{"compound": "Al3InN4", "space_group": "I4/mmm", "system": "+1.2% uniaxial strain along [001]", "method": "DFT-r2SCAN", "energy relative to the unstrained structure [meV per atom]": 1.308, "applied uniaxial stress (σ > 0 for tension) [GPa]": 3.727}
{"compound": "Sc4InAl2GaN8", "space_group": "P2/m", "system": "under uniaxial strain of +2% in the [010] direction, other dimensions fixed", "method": "PET-MAD-S 1.6+D3(BJ) (machine-learned potential)", "energy relative to the unstrained structure [meV per atom]": 5.454, "applied uniaxial stress (σ > 0 for tension) [GPa]": 8.342}
{"compound": "Ag2CuSn", "space_group": "P3m1", "system": "5 GPa", "method": "DFT-r2SCAN", "atomic volume [A^3/atom]": 17.2}
{"compound": "Tl2CoCrF7", "space_group": "Imma", "method": "PBE+U", "atomic volume [A^3/atom]": 16.3}
{"compound": "Mo4SSe7", "space_group": "Cm", "system": "uniaxial strain ε = -0.8% along [010]", "method": "PBE+D3(BJ)", "atomic volume [A^3/atom]": 19.3}
{"compound": "AgAuCuBi", "space_group": "P3m1", "method": "AM05", "remark": "doubtful", "average band velocity magnitude at EF [10⁵ m/s]": 8.885}
{"compound": "bismuth tellurochloride", "space_group": "P63mc", "system": "uniaxial strain ε = +0.75% along [0001]", "method": "MACE-MPA-0+D3(BJ) (machine-learned potential)", "energy relative to the unstrained structure [meV per atom]": 0.134, "applied uniaxial stress (σ > 0 for tension) [GPa]": 0.171}
{"compound": "NiZnGa2", "space_group": "P-3m1", "system": "at 6 GPa", "method": "AM05", "atomic volume [A^3/atom]": 14.6}
{"compound": "Na4SrSe2I2", "space_group": "P4/mmm", "method": "DFT-PBEsol", "hole conductivity effective mass (directional harmonic mean) [mₑ]": 0.862, "G_VRH [GPa]": 5.31, "Young's modulus E in the Hill approximation [GPa]": 14.52, "elastic stiffness constant C11 [GPa]": 24.85, "elastic stiffness constant C12 [GPa]": 17.90}
{"compound": "MnFeRh2", "space_group": "P4/mmm", "method": "PW91", "atomic volume [A^3/atom]": 13.8}
{"compound": "Mo7CrN8", "space_group": "Pmm2", "system": "+1.2% biaxial strain in the (001) plane", "method": "DFT-PBEsol", "d_max from Mo to its first coordination shell [Å]": 2.223, "lattice strain Δd/d0 of the (001) planes [%]": -0.789}
{"compound": "MgCd2ZnTe4", "space_group": "Pm", "system": "1.5 GPa", "method": "PET-OMAD-S (machine-learned potential)", "atomic volume [A^3/atom]": 31.3}
{"compound": "anatase titanium dioxide", "system": "biaxially strained by -0.8% in the (100) plane", "method": "B3LYP", "calculated lowest direct band-gap energy E_dir [eV]": 4.147, "lab value": "unstrained TiO2 (anatase, I41/amd): smallest direct gap = 3.98 eV (experiment quoted from earlier work)"}
{"compound": "zinc-blende cadmium selenide", "space_group": "F-43m", "method": "DFT-PBE", "a [Å]": 6.202, "ρ [g/cc]": 5.329, "average nearest-neighbor distance [Å]": 2.686, "lab value": "a = 6.05 Å (cubic, 300 K), density = 5.66 g/cm³ (zinc blende)"}
{"compound": "In3AsSb2", "space_group": "I-4m2", "method": "DFT-PBE", "ΔHf [eV/atom]": -0.15}
{"compound": "hafnium diselenide", "space_group": "P63/mmc", "method": "optB88-vdW", "atomic volume [A^3/atom]": 25.5}